DFT (r2SCAN) run on CrB-type GaSc finished: atomic volume = 19.9 Å³/atom [lab value: volume = 19.98 Å³/atom (diffraction)]
r2SCAN+rVV10 run on Ag₃As₂CsK₂ (R3̄m) finished: atomic volume = 28.2 Å³/atom
DFT (r2SCAN) run on AcRu4P12 (Im-3) finished: atomic volume = 15.7 Å³/atom
DFT (r2SCAN) run on Zr4NbZn3 (Im-3m) finished: atomic volume = 18.9 Å³/atom
r2SCAN+rVV10 run on BRuSr (P4/nmm) finished: atomic volume = 23.5 Å³/atom
r2SCAN+rVV10 run on Bi₄K₃Li₂ (I4/mmm) finished: atomic volume = 29.1 Å³/atom
DFT (r2SCAN) run on trititanium pentoxide (Ti₃O₅) (C2/m) finished: atomic volume = 10.8 Å³/atom [lab value: volume = 10.93 Å³/atom (diffraction)]
DFT (r2SCAN) run on mercury indium selenide (HgIn₂Se₄) (I4̄) finished: atomic volume = 29.4 Å³/atom [lab value: volume = 28.00 Å³/atom (diffraction)]
r2SCAN+rVV10 run on Ge₂HSi (P3̄) finished: atomic volume = 18.1 Å³/atom
DFT (PBE) run on BiTeY (P4/nmm) finished: atomic volume = 30.2 Å³/atom
DFT (r2SCAN) run on Ba₂CuSe (P3m1) finished: atomic volume = 36.7 Å³/atom
DFT (r2SCAN) run on Pd₂Sb (P6₃/mmc) finished: atomic volume = 17.3 Å³/atom
DFT (r2SCAN) run on Al₂Cr₃Si₄ (C2) finished: atomic volume = 12.3 Å³/atom
r2SCAN+rVV10 run on ILa₃Ru₄ (P6̄m2) finished: atomic volume = 26.1 Å³/atom
DFT (r2SCAN) run on GaPd (Pm3̄m) finished: atomic volume = 14.6 Å³/atom [lab value: GaPd (P213): volume = 14.68 Å³/atom (295 K, diffraction)]
hybrid DFT (HSE06) run on HNaO₂ (Cm) finished: atomic volume = 9.9 Å³/atom